Calculated properties

Mg<sub>3</sub>PbSe<sub>4</sub> [No. 47] by HSE06 hybrid DFT => computed direct band gap 1.971 eV, harmonic average of the effective mass of holes over crystal directions 0.269 m₀
MgGeN2 [I-42d], -3.6% biaxial strain in the (110) plane, other dimensions held by HSE06 hybrid DFT => computed direct band gap 4.508 eV; vs measured: MgGeN2 (Pna21): band gap 4.28 eV (film, optical transmittance)
RbK2ReO4 [I-4], -1.6% biaxial strain in the (001) plane by LC-ωPBE => computed direct band gap 9.249 eV, E<sub>strain</sub> 2.237 meV/atom, half-trace of the in-plane stress tensor (compression negative) -1.150 GPa
K<sub>3</sub>RbGe<sub>2</sub>As<sub>4</sub> [No. 8], +2% uniaxial strain along [100] by MS0 => computed direct band gap 1.485 eV
Ba<sub>2</sub>CdO<sub>3</sub> [No. 71] by TASK => computed direct band gap 1.837 eV
Lu3Y2GaN6 [P-6m2] by DSH => computed direct band gap 2.588 eV
Sn<sub>5</sub>PbAs<sub>6</sub> [No. 8] by r²SCAN+rVV10 (remark: doubtful: the gap is so narrow that the bands may be crossed or inverted) => computed direct band gap 0.123 eV
Sc<sub>2</sub>PbTiO<sub>6</sub> [No. 146], +1.2% biaxial strain in the (0001) plane by HSE06 hybrid DFT => computed direct band gap 3.917 eV
Al2PAsO8 [Cmmm], +2.4% shear strain between [001] and [100] by r2SCAN meta-GGA => computed direct band gap 2.686 eV
NaBiS<sub>2</sub> [No. 166], on the lattice of NaDyS2 by LDA+U => computed direct band gap 1.479 eV; vs measured: NaBiS2 (alloy, Fm-3m): band gap 1.4 eV (nanostructure, optical absorption)
ZnAs<sub>2</sub>Te [No. 160] by vdW-DF2 (remark: doubtful: the gap is so narrow that the bands may be crossed or inverted) => computed direct band gap 0.238 eV
MgSe [No. 136], +3.38% shear strain between [001] and [110] by HSE06 hybrid DFT => computed direct band gap 3.626 eV; vs measured: unstrained MgSe (zinc blende, F-43m): band gap 4.05 eV (300 K)
TiTeSe2S2 [P-1], +3.6% biaxial strain in the (100) plane, other dimensions held by HSE03 => computed direct band gap 0.573 eV
Cd<sub>3</sub>MgSeTe<sub>3</sub> [No. 25] by r2SCAN meta-GGA => computed direct band gap 1.404 eV
TaIrGe [No. 216] by HSE06 hybrid DFT => computed direct band gap 2.499 eV
AlSe [R3m] by HSE06+D3(BJ) => computed direct band gap 3.115 eV